Calculated properties

Formula  Symmetry  System  Theory  Remark  Result  experiment
HfTaFe4  P-3m1  -  MACE-MPA-0 (machine-learned potential)  -  C44 54.61 GPa; Poisson's ratio (Voigt–Reuss–Hill average) 0.336; polycrystalline longitudinal sound velocity 4.648 km/s; polycrystalline shear wave velocity 2.308 km/s; Debye characteristic temperature from elastic data 322.0 K  -
TiPt3Li2  Cmmm, No. 65  -  r2SCAN  -  E_f -0.8 eV/atom  -
AsNO  I212121  -  LDA  -  average electron effective mass 0.47 m₀  -
Na2SeS  P63mc  +0.8% biaxial strain in the (10-10) plane  r2SCAN  -  average electron effective mass 0.41 m₀  -
Cd2SbCl  R3m  -  r2SCAN  -  mean atomic volume 33 Å³/atom  -
B1 TlCl  -  -2% biaxial strain in the (110) plane  PET-OMat-S (machine-learned potential)  without LO-TO splitting  highest optical phonon frequency at Γ 77 cm-1  unstrained TlCl (Pm-3m): zone-centre TO phonon 60.4 cm⁻¹ (low temperature)
Au2CdGeTe4  Pmm2  -  r2SCAN  -  theoretical energy band gap 0.0 eV  -
TiIrCu4  F-43m, No. 216  +1.2% biaxial strain in the (001) plane  r2SCAN+rVV10+SOC  -  DOS within ~0.2 eV of EF 0.781 states/eV per atom; E(ε) − E(0) 3.763 meV atom⁻¹; half-trace of the in-plane stress tensor (compression negative) 3.986 GPa  -
Mg2CuGaSe4  I-4, No. 82  -  MACE-MPA-0+D3(BJ) (machine-learned potential)  -  C44 29.41 GPa; Poisson's ratio (Voigt–Reuss–Hill average) 0.346; polycrystalline longitudinal sound velocity 4.383 km/s; polycrystalline shear wave velocity 2.127 km/s; Debye characteristic temperature from elastic data 247.5 K  -
PtGe6S2Se5  C2/m, No. 12  at 1 GPa  PBEsol  -  mean atomic volume 20 Å³/atom  -
Rh  -  +2.4% uniaxial strain along [111]  HSE06  -  mean atomic volume 14 Å³/atom  unstrained Rh (Fm-3m): volume 13.75 Å³/atom (diffraction)
K4HF3  Pm-3m  -  PET-MAD-S 1.6 (machine-learned potential)  -  lowest optical phonon frequency at Γ (imaginary shown as negative) 95.01 cm-1  -
Cd2SnPbPAs3  P1, No. 1  +3% biaxial strain in the (001) plane  SCAN+rVV10  -  mean atomic volume 29 Å³/atom  -
C3H2F6O4S2  P21  at 1 GPa  rVV10  doubtful  average electron effective mass 3.36 m₀  -
CaCrF6  R-3m, No. 166  on the lattice of SrCrF6  HSE06  doubtful: the run may have ended in a false, metastable or unconverged electronic or spin state  theoretical energy band gap 0.0 eV  -
TiVSn2S8  P2/m, No. 10  -  BEEF-vdW  -  theoretical energy band gap 0.0 eV  -
Sn3GeSi10  R3m, No. 160  -  PET-MAD-S 1.6 (machine-learned potential)  -  C44 31.84 GPa; Poisson's ratio (Voigt–Reuss–Hill average) 0.271; theoretical Vickers hardness (Hv, empirical model) 5.849 GPa; polycrystalline longitudinal sound velocity 5.835 km/s; polycrystalline shear wave velocity 3.271 km/s; Debye characteristic temperature from elastic data 379.8 K  -
Hf4WMn5  P4/mmm, No. 123  -  r2SCAN  doubtful: the cells may be in different spin or electronic states, so their differences needn't come from the stated change  VRH shear modulus G 79.28 GPa; Young's modulus E in the Hill approximation 201.8 GPa; C11 341.4 GPa; C12 76.44 GPa; C13 86.39 GPa; C33 192.8 GPa  -
InAl5NAs5  Pmm2, No. 25  -  mTASK  -  average electron effective mass 0.31 m₀  -
Y2Hf3ZrRh6  I4mm  -  r2SCAN  -  DOS within ~0.4 eV of EF 0.694 states/eV per atom  -
C6H23N3NiO7Te  P-1, No. 2  -  rVV10  -  E_f -0.5 eV/atom  -
ordered Hg0.5Cd0.5Se0.5Te0.5  Fmm2, No. 42  -  PBEsol  -  E_f -0.3 eV/atom  -
Zn5HgSe3Te3  P3m1, No. 156  +4.5% shear strain between [11-20] and [1-100]  HSE06  -  average distance from each atom to its closest neighbor 2.538 angstrom; distance from selenium to the closest atom in its first coordination shell 2.467 angstrom; longest Se bond length in the first coordination shell 2.657 angstrom  -
AuInGeSe4  I-4, No. 82  -  PBEsol  -  theoretical lowest direct band-gap energy E_dir 0.352 eV  -